BiSbS3 (space group Pnma) (start: r²SCAN) was studied in G0W0@r2SCAN, where its lowest direct r2SCAN+G0W0 bandgap equals 1.69 eV and its difference between the direct and fundamental band gaps (G0W0 from r2SCAN) equals 0.04 eV.

CuMg2AlSe4 (space group I-4) was studied in r2SCAN, where its shear modulus of elasticity equals 23 GPa and its elastic modulus equals 60 GPa.

LuBiO4 (space group P42_12) was studied in r2SCANh, where its total magnetic moment per atom equals 0.00 μB per atom.

Within r2SCAN, the (010) face of GdNiAl2 (space group Cmcm) is found to have a surface formation energy of 1.32 J/m².

LaRuSb2 (space group P4/nmm) was studied in r2SCAN+rVV10, where its theoretical density equals 8.02 g/cm3, its energy above the convex hull of competing phases equals 63 meV/atom, its atomization energy per atom equals 4.94 eV per atom and its DOS at EF equals 0.43 per eV per atom.

Within HSE06, Ca2AgSbO6 (space group P2_1/m) is found to have a theoretical Eg (direct) of 1.81 eV.

Fe9Al15O32 (space group C2/m) was studied in HSE06, where its theoretical band gap Eg equals 0.47 eV.

The (110) surface of petedunnite (CaZnSi2O6) (space group C2/c) was studied in r2SCAN, where its ionization energy equals 7.54 eV.

Within r2SCAN, against HSE06's band edges, a substitutional aluminum impurity at the titanium site (Al_{Ti}) in Pb3ZrTi2O9 (space group Pmm2) is found to have an acceptor charge transition level referenced to the VBM of 0.17 eV, a deepest defect energy level (above the VBM or below the CBM, whichever is closer) of 0.17 eV, a defect-related photoluminescence (PL) peak energy of 2.55 eV and a classical capture barrier height in the configuration coordinate diagram of 2.47 eV.

Within r2SCAN, the (10-1) face of Ca2HoTaO6 (space group P2_1/c) is found to have an Ead of CO on a metal(loid) cation of -0.38 eV.

L10 PdCd was studied in r2SCAN, where its mean atomic volume equals 16.9 Å³/atom. Experimentally, it has a volume of 16.64 Å³/atom (diffraction).

Cr12P7 (space group P-6) was studied in r2SCAN+rVV10, where its theoretical density equals 5.86 g/cm3, its energy above the convex hull of competing phases equals 24 meV/atom, its atomization energy per atom equals 4.10 eV per atom and its DOS at EF equals 0.47 per eV per atom.

xanthiosite (Ni3(AsO4)2) was studied in r2SCAN+U, where its shear modulus of elasticity equals 69 GPa and its elastic modulus equals 178 GPa.

Within HSE06, chalcopyrite CuGaS2 is found to have a theoretical Eg (direct) of 2.14 eV and a theoretical Eg^SOC of 2.14 eV. When it is measured, the band gap is 2.4 eV (chalcopyrite, direct) and the band gap is 2.4 eV.

L21 Rh2CuSn was studied in r2SCAN, where its ΔHf equals -0.37 eV per atom.

The (111) surface of TiMnBe4 (space group F-43m) was studied in RPBE (remark: on the Ti side of (111), nearest to Ti), where its DFT-RPBE N2 dissociation barrier starting from the gas-phase molecule equals 0.02 eV.

Within r2SCAN, the (01-12) face of ordered Hf0.75Zr2.25O (space group R32) is found to have a surface formation energy of 2.08 J/m².

Within r2SCAN, CoSb3 skutterudite is found to have a shear modulus of elasticity of 66 GPa and an elastic modulus of 160 GPa. Measurements on it find a shear modulus of 60 GPa (skutterudite, 298 K, 99% dense) and a Young's modulus of 148 GPa (skutterudite, 298 K, 99% dense).

Within r2SCAN, Y3Ag (space group Pnma) is found to have a theoretical density of 5.34 g/cm3, an energy above the convex hull of competing phases of 33 meV/atom, an atomization energy per atom of 3.94 eV per atom and a DOS at EF of 0.64 per eV per atom.

Sc4SbTe3 (space group R-3m) was studied in r2SCAN+rVV10, where its theoretical density equals 5.64 g/cm3, its energy above the convex hull of competing phases equals 58 meV/atom, its atomization energy per atom equals 4.66 eV per atom and its DOS at EF equals 0.60 per eV per atom.

Within r2SCAN, SrIn2O4 (space group Pnma) is found to have an elongation of the Wulff polyhedron of 1.06, an equilibrium morphology flatness of 1.05, a largest {hkl} Wulff area fraction of 37 %, a Wulff-averaged surface energy of 1.28 J/m², a 5 nm particle formation energy of -2.107 eV per atom and a sphericity of the equilibrium crystal shape of 0.946.

CaFe2I8 (space group P-3m1) was studied in r2SCAN, where its mean atomic volume equals 42.3 Å³/atom.

Within r2SCAN, TlCdI3 (space group Pnma) is found to have a mean atomic volume of 37.6 Å³/atom.

CaB2O4(I) was studied in r2SCAN, where its mean atomic volume equals 11.0 Å³/atom. In the lab, CaB2O4 (Pbcn) shows a volume of 10.98 Å³/atom (diffraction).